1. trigonal Ca3Al3Sn2TaO14 (space group P321): HSE06+BSE exciton binding energy (lowest direct state) 0.851 eV, EX (lowest bright state) 3.992 eV, index of refraction n at a wavelength of 589 nm accounting for electron-hole attraction 1.920
2. cubic MnFe2Al (space group F-43m): SevenNet-0 (machine-learned potential) (remark: not the ground state) V/N 12.3 A^3/atom
3. orthorhombic BaSrPt2Ge6 (space group Amm2): TM (remark: doubtful) average DOS within approximately ±0.2 eV of the Fermi level 0.330 states/eV per atom
4. tetragonal Ti3Ru2Ir (space group I4/mmm), I4/mmm ordering, 56% unlike pairs: rSCAN (remark: doubtful: it includes the strain energy of another functional's geometry) formation energy -0.86 eV per atom
5. Mn3Fe2Co2 (space group R3m), +1% biaxial strain in the (0001) plane: SevenNet-0 (machine-learned potential) energy relative to the unstrained structure 2.834 meV per atom, mean biaxial stress (tension positive) 4.053 GPa
6. orthorhombic PbSn2ZnTe4 (space group Pmm2): MS0 (remark: doubtful: it includes the strain energy of another functional's geometry) formation energy -0.20 eV per atom
7. trigonal Ga4N2AsSb (space group P3m1): DFT-PBEsol V/N 16.9 A^3/atom
8. Hg3Zn5S6Te2 (space group P3m1): PET-OMAD-S (machine-learned potential) formation energy -0.45 eV per atom
9. tetragonal La2BiAs (space group P4/mmm): DFT-r2SCAN V/N 33.4 A^3/atom
10. Au4Cu4Ge (space group I4/mmm): MACE-MPA-0 (machine-learned potential) V/N 15.5 A^3/atom
11. Mo3GaC2 (space group P63/mmc): PET-OMat-S (machine-learned potential) formation energy -0.08 eV per atom
12. cubic BaSrScFeO6 (space group F-43m): BLYP (remark: not the ground state) total magnetic moment per atom 0.30 Bohr magnetons per atom
13. trigonal Cs2La2OSe3 (space group P3m1): DFT-HSE06 V/N 31.5 A^3/atom
14. FePt3Ni8 (space group P2/m): PET-OMat-S (machine-learned potential) V/N 12.2 A^3/atom
15. orthorhombic ordered Sn0.4Ge0.6Se (space group Immm), (001) biaxial strain, ε = -1.5%: vdW-DF2 energy relative to the unstrained structure 3.748 meV per atom, mean biaxial stress (tension positive) -1.408 GPa
16. Au3Ag2Zn (space group Cmmm): DFT-r2SCAN V/N 16.9 A^3/atom
17. tetragonal Ni4SnSb (space group P4mm): MACE-MPA-0 (machine-learned potential) V/N 14.7 A^3/atom
18. rhombohedral ordered Sr0.5Ca0.5O (space group R-3m), (0001) biaxial strain, ε = -2%: rigid-ion Morse (force field) V/N 14.9 A^3/atom
19. Ni3Cu (space group Pmmn): MS-B86bl (remark: doubtful: it includes the strain energy of another functional's geometry) formation energy 0.06 eV per atom
20. C5H13Cl3N2Mg (space group P21): DFT (LDA) (remark: doubtful: it includes the strain energy of another functional's geometry) formation energy -0.58 eV per atom
21. orthorhombic Ca2RuO4 (space group Cmce), under 16 GPa pressure: DFT-r2SCAN average DOS within approximately ±0.4 eV of the Fermi level 0.207 states/eV per atom, spin polarisation of the electronic states near the Fermi level -49.63 %, maximum site-projected spin moment 1.422 μ_B [experiment: Ca2RuO4 (Pbca): ordered moment = 1.3 μB (for Ru, by neutron diffraction, on a powder)]
22. tetragonal Ca2LuPt7P3 (space group I-4m2): DFT-PBEsol formation energy -1.08 eV per atom
23. tetragonal Ni2BiCuIn8 (space group P422): DFT-HSE06 V/N 21.7 A^3/atom
24. RbNa2P (space group R3m): PET-MAD-S 1.6 (machine-learned potential) formation energy -0.37 eV per atom
25. orthorhombic Pd5Zn3 (space group Cmmm), (010) biaxial strain, ε = -3%: DFT-r2SCAN average DOS within approximately ±0.2 eV of the Fermi level 0.304 states/eV per atom, energy relative to the unstrained structure 19.60 meV per atom, mean biaxial stress (tension positive) -7.851 GPa
26. Sc5Ag4Si (space group P4/mmm): PET-OMat-S (machine-learned potential) B0 80 GPa
27. trigonal ordered Ga0.875Al0.125S (space group P3m1), (0001) biaxial strain, ε = +1%: HSE06+D3 calculated minimum direct band gap 2.599 eV, hole effective mass (harmonic mean over directions) 0.686 m0, energy relative to the unstrained structure 1.750 meV per atom, mean biaxial stress (tension positive) 1.374 GPa
28. monoclinic CoNb2Si2 (space group C2/m): DFT-PBEsol average DOS within approximately ±0.2 eV of the Fermi level 0.551 states/eV per atom
29. tetragonal Ta2In3 (space group P4/m): DFT-r2SCAN formation energy 0.21 eV per atom
30. α-SnS (space group Pnma), -1.6% biaxial strain in the (001) plane: LAK average electron effective mass 0.33 m0 [experiment: unstrained SnS (Pnma): electron mass = 0.45 m_e (density-of-states, approximate)]
31. tetragonal MnN (space group I4/mmm), (100) biaxial strain, ε = -2%: DFT (LDA) average DOS within approximately ±0.4 eV of the Fermi level 0.782 states/eV per atom, maximum site-projected spin moment 2.484 μ_B [experiment: unstrained MnN (θ, tetragonally distorted rocksalt, I4/mmm): ordered moment = 3.3 μB (for Mn, 298 K, neutron powder diffraction)]
32. rhombohedral SnS2 (space group R-3m), (10-10) biaxial strain, ε = +1%: PET-MAD-S 1.6+D3(BJ) (machine-learned potential) energy relative to the unstrained structure 1.167 meV per atom, mean biaxial stress (tension positive) 0.785 GPa